[DFT-PBEsol] Pt2Al3 [P-3m1], neutral O interstitial, under -0.8% of biaxial strain in the (0001) plane, 30-atom cell: maximum change in position of a host atom = 0.226 angstrom
[r2SCAN+rVV10] trigonal lead tin iodide Pb2SnI6 [P-3m1, #164], neutral Sn monovacancy, 36-atom supercell, elemental reference states (remark: doubtful: it includes the strain energy of another functional's geometry): formation enthalpy = 2.20 eV
[DFT-r2SCAN] InGaCuO4 [R3m]: net magnetic moment μ = 0.14 μB/atom
[DFT-PBE] Al6P3Sb2As [C2] (remark: doubtful): conduction-band effective mass = 0.28 m_0
[TPSS] zinc blende aluminum phosphide(110) slab [F-43m, #216], 15.6 Å slab (remark: doubtful: it includes the strain energy of another functional's geometry): surface energy σ = 0.92 J/m2
[DFT-PBEsol] GaAl2PAs2 [P3m1], neutral Al-on-As antisite (next to 1 Al and 3 Ga), 24-atom cell: mean radial displacement of the defect's first coordination shell (positive outward) = 0.065 angstrom, maximum change in position of a host atom = 0.148 angstrom
[DFT-PBEsol] rhombohedral Pt2Cu3 intermetallic [R-3m, #166], (10-11) surface plane, 4.6 Å slab: average distance from each atom to its closest neighbor = 2.450 angstrom, film thickness t from the outermost nuclear positions = 3.605 angstrom, shortest nearest-neighbor distance = 2.413 angstrom
[PBEsol+D3(BJ)] Li2CdSiGe2 [R3m] (remark: doubtful: it includes the strain energy of another functional's geometry): formation energy per atom = -0.12 eV per atom
[rSCAN] tetragonal PbTiO3 [P4mm], neutral O vacancy (2-fold site), under +0.5% of biaxial strain in the (001) plane, 30-atom cell, from the pure elements (remark: doubtful: it includes the strain energy of another functional's geometry): formation enthalpy = 5.38 eV
[PBE+D3(BJ)] MgAl2S2Se2 [R-3m], P substituting for Se, under -2.4% of biaxial strain in the (0001) plane (on the ordered crystal's own axes), 1 in 8: a = 3.694 angstrom, lattice parameter c = 37.69 angstrom, average bond length at the dopant site (3 nearest neighbors) = 2.316 angstrom, relative variation of the volume per atom = -0.311 %
[DFT-r2SCAN] tetragonal PtNiAl2 intermetallic [I4/mmm, #139], (100) surface plane, 8.3 Å slab: work function Φ = 4.79 eV
[DFT (LDA)] monoclinic SnGeSe3S [Pm, #6]: atomic volume = 22.4 Å³/atom
[SevenNet-l3i5 (machine-learned potential)] CaFCl [P63/mmc], (11-20) surface, 7.9 Å film: surface energy σ = 0.45 J/m2
[DFT (LDA)] cubic manganese iridium germanide Mn2IrGe(110) slab [F-43m, #216], 6.2 Å slab (remark: doubtful): work function Φ = 4.85 eV
[DFT-PBEsol] hexagonal lithium peroxide [P-62m, #189], N-for-O substitution (site 2 of 2), 1 out of 18: a = 5.334 angstrom, lattice parameter c = 3.944 angstrom, average distance from the dopant site to its nearest neighbor = 1.411 angstrom, relative variation of the volume per atom = 0.571 %
[PBE+D3(BJ)] monoclinic Ga5AlSbP5 [Cm, #8]: conduction-band effective mass = 0.09 m_0
[revPBE+D3(BJ)] orthorhombic barium tin germanide BaSnGe2(001) slab [Cmcm, #63], 10.4 Å slab: surface energy σ = 0.65 J/m2
[HSE06@PBE] monoclinic zirconia(001) slab [P2_1/c, #14], 5.2 Å slab: computed electronic band gap = 5.87 eV; vs measured: bulk ZrO2 (monoclinic, P21/c): band gap 5.83 eV (direct)
[HSE06@PBE] monoclinic Ga2PAs(100) slab [C2/m, #12], 13.1 Å slab: computed min. direct gap = 0.705 eV; vs measured: GaP0.5As0.5 (alloy, F-43m): smallest direct gap 2.04 eV (polycrystal, 1e+17 carriers per cm³, 300 K, electroreflectance)
[DFT-PBEsol] tetragonal La3PTe2(110) slab [I4/mmm, #139], 9.5 Å slab: surface energy σ = 0.51 J/m2
[DFT-PBEsol] beta-sodium disulfide, P-for-S substitution, +1% (0001) epitaxial strain, dopant fraction 1/16: a = 4.500 angstrom, lattice parameter c = 10.02 angstrom, average distance from the dopant site to its nearest neighbor = 2.147 angstrom, relative variation of the volume per atom = 0.233 %
[PBE+U] VNbO4 [Cmmm]: density of states within about 0.4 eV of the Fermi energy = 0.312 states/eV per atom, spin polarization near EF = 75.04 %, largest single-site spin moment (m_max) = 1.690 μB
[DFT-PBEsol] monoclinic zinc metasilicate [C2/m, #12]: atomic volume = 9.5 Å³/atom; vs measured: ZnSiO3 (C2/c): volume 11.05 Å³/atom (diffraction)
[DFT-PBEsol] tetragonal Th3Al2 intermetallic [P4/mbm, #127], Sr-for-Th substitution (14-fold site), 1 out of 18 (remark: doubtful: the cell's symmetry or starting geometry may have kept it from a lower structure): density of states within about 0.4 eV of the Fermi energy = 1.063 states/eV per atom